Computed values

Rb2LiMnH6 [#164] was studied in DFT (LDA), where its magnetic moment per atom equals 0.20 μB per atom.
BaCa3Ag4Se2Te2F4 [#107] was studied in SevenNet-l3i5 (machine-learned potential), where its V/N equals 21.4 Å³/atom.
Within r²SCAN+SOC, the (110) surface of Cd2SSe [#141] (3.9 Å film) is found to have an IP of 5.53 eV.
Within v2-sregTM, rock-salt HfC [Fm-3m] is found to have a DOS within ~0.4 eV of EF of 0.140 states/eV per atom.
Within DFT-HSE06, ZrCuSiAs-type LaZnAsO [P4/nmm] is found to have a unit cell dimension a of 4.095 angstrom and a lattice parameter c of 9.127 angstrom. Experiment gives it a = 4.096, c = 9.07 Å (single crystal, single-crystal X-ray diffraction).
The (110) surface of Ni3InAl2 [P4/mmm] (8.3 Å film) was studied in r²SCAN+rVV10, where its DOS within ~0.2 eV of EF equals 0.458 states/eV per atom.
The (100) surface of HfGeO4 [#125] (7.6 Å film) was studied in TASK, where its electron affinity equals 2.39 eV.
Within DFT (LDA), a substitutional gold impurity at the lead site in galena (PbS) [#225] (1 in 16) is found to have a theoretical widest gap in the density of states around EF of 0.233 eV and a theoretical energy gap between occupied and unoccupied states of 0.000 eV. Experimentally, undoped PbS (Fm-3m) has a band gap of 0.41 eV (powder, diffuse reflectance).
Within r²SCAN+rVV10, the (010) surface of VCoGe [#62] (5.5 Å film) (remark: doubtful: it includes the strain energy of another functional's geometry) is found to have an E_surf of 2.42 J/m².
Within DFT-r2SCAN, a substitutional nitrogen impurity at the selenium site (6-fold site) in Ti3Se4 [#176] (1 in 16) (remark: doubtful: the average over energy may be far from the value at the Fermi level itself, and can even change the other way) is found to have a DOS within ~0.4 eV of EF of 0.579 states/eV per atom.
Within DFT-PBEsol, a substitutional nitrogen impurity at the oxygen site (site 2 of 3) in NaGeSbO5 [#15] (1 in 20) is found to have an energy of substitution of 4.83 eV.
A neutral vacancy on the copper sublattice (site 2 of 5) in Y2Cu7Al [#115] (40-atom cell, from the pure elements) was studied in SOGGA11 (remark: doubtful: it includes the strain energy of another functional's geometry), where its formation energy E_f equals 0.50 eV.
Within DFT-r2SCAN, the (001) surface of Zr2Ni7 [#12] (11.9 Å film) is found to have a work function Φ of 4.89 eV.
Within DFT-PBEsol, a neutral vacancy on the tin sublattice in Y6GaSn2 [#189] (27-atom cell) is found to have a DOS within ~0.4 eV of EF of 1.423 states/eV per atom.
Within DFT-r2SCAN, LuBi3O6 [#148] is found to have a unit cell dimension a of 10.33 angstrom and a lattice parameter c of 10.96 angstrom.
Within DFT-r2SCAN, MgAg8In2 [#12] is found to have a V/N of 18.2 Å³/atom.